Computed values

Compound	Space group	Case	Theory	Remark	Result	experiment
HfTiIr<sub>2</sub>Co<sub>2</sub>Zn<sub>2</sub>	P-4m2	Ta substitutional on Ti, substitution level 1/4	r2SCAN meta-GGA	-	a-axis lattice constant 4.264 Å; lattice parameter c 6.109 Å; mean distance between the dopant and its 8 nearest neighbours 2.597 Å; volume change per atom 0.724 %	-
NiPtO<sub>3</sub>	R-3	-	r2SCAN meta-GGA	not the ground state	a-axis lattice constant 5.152 Å; lattice parameter c 13.70 Å	-
NbPt<sub>8</sub>	I4/mmm	-	r2SCAN meta-GGA	-	a-axis lattice constant 8.404 Å; lattice parameter c 3.931 Å; density ρ 19.78 g/cm^3; average nearest-neighbor distance 2.751 Å; closest atom–atom distance 2.730 Å	-
gamma titanium aluminide	-	Ru substitutional on Ti, substitution level 1/16	r2SCAN meta-GGA	-	a-axis lattice constant 2.798 Å; lattice parameter c 4.053 Å; mean distance between the dopant and its 12 nearest neighbours 2.785 Å; volume change per atom -1.179 %	-
InBPSb	P3m1	-	HSE06 hybrid DFT	-	a-axis lattice constant 3.886 Å; lattice parameter c 6.609 Å; density ρ 5.348 g/cm^3; average nearest-neighbor distance 2.202 Å; mean bond length at the In site for 4-fold coordination 2.567 Å	-
In<sub>4</sub>Al<sub>3</sub>As<sub>4</sub>Sb<sub>3</sub>	Cm	Si substitutional on Al (next to 3 As and 1 Sb), substitution level 1/9	r2SCAN meta-GGA	-	a-axis lattice constant 7.514 Å; lattice parameter b 4.339 Å; lattice parameter c 24.89 Å; volume change per atom 0.068 %	-
FeRh<sub>4</sub>ZnPb<sub>2</sub>	P4/mmm	-	GGA-PBEsol	-	a-axis lattice constant 4.208 Å; lattice parameter c 6.977 Å; density ρ 12.73 g/cm^3; average nearest-neighbor distance 2.726 Å; mean bond length at the Pb site for 12-fold coordination 2.814 Å	-
cubic zinc peroxide	-	Mg substitutional on Zn, x_Mg = 12.5%	HSE06 hybrid DFT	-	a-axis lattice constant 4.879 Å; mean distance between the dopant and its 6 nearest neighbours 2.088 Å; volume change per atom -0.370 %	-
Sr<sub>2</sub>LuNbO<sub>6</sub> double perovskite	-	-	HSE06 hybrid DFT	-	a-axis lattice constant 5.766 Å; lattice parameter b 5.826 Å; lattice parameter c 9.994 Å; density ρ 6.516 g/cm^3; average nearest-neighbor distance 2.114 Å; conventional-cell β 125.1 °	a = 5.781, b = 5.81 Å (powder, synchrotron X-ray diffraction, on the paper's own axes)
Mg2ZnGa9	P4/mmm	-	r2SCAN meta-GGA	-	a-axis lattice constant 4.123 Å; lattice parameter c 12.36 Å	-
InGa<sub>3</sub>TeSe<sub>3</sub>	P1	-	r2SCAN+D3(BJ)	-	a-axis lattice constant 3.907 Å; lattice parameter b 6.739 Å; lattice parameter c 16.95 Å	-
SRO	I4/mcm	Si substitutional on O (6-fold site), substitution level 1/24	r2SCAN meta-GGA	-	a-axis lattice constant 5.537 Å; lattice parameter c 8.194 Å; mean distance between the dopant and its 2 nearest neighbours 2.054 Å; volume change per atom 3.538 %	-
cadmium pyrophosphate	P-1	-	HSE06 hybrid DFT	-	a-axis lattice constant 6.612 Å; lattice parameter b 6.760 Å; lattice parameter c 6.920 Å	-
CoNi	-	(001)-oriented film, ~8 Å slab cut parallel to the {10-11} planes of the hexagonal parent structure	GGA-PBEsol	-	a-axis lattice constant 2.442 Å; lattice parameter b 9.009 Å; average nearest-neighbor distance 2.395 Å; thickness excluding van der Waals radii 5.849 Å	-
Ca<sub>4</sub>AlSn<sub>3</sub>	C2/c	Na substitutional on Ca, substitution level 1/16	r2SCAN meta-GGA	-	a-axis lattice constant 13.56 Å; lattice parameter b 12.16 Å; lattice parameter c 5.971 Å; mean distance between the dopant and its 15 nearest neighbours 3.588 Å; volume change per atom -0.259 %	-
Ti4NbGa3	I4/mmm	Ge substituting for Ga (14-fold site), 1 in 12	r2SCAN meta-GGA	-	a-axis lattice constant 4.428 Å; lattice parameter c 13.02 Å; mean distance between the dopant and its 14 nearest neighbours 2.931 Å; volume change per atom 0.030 %	-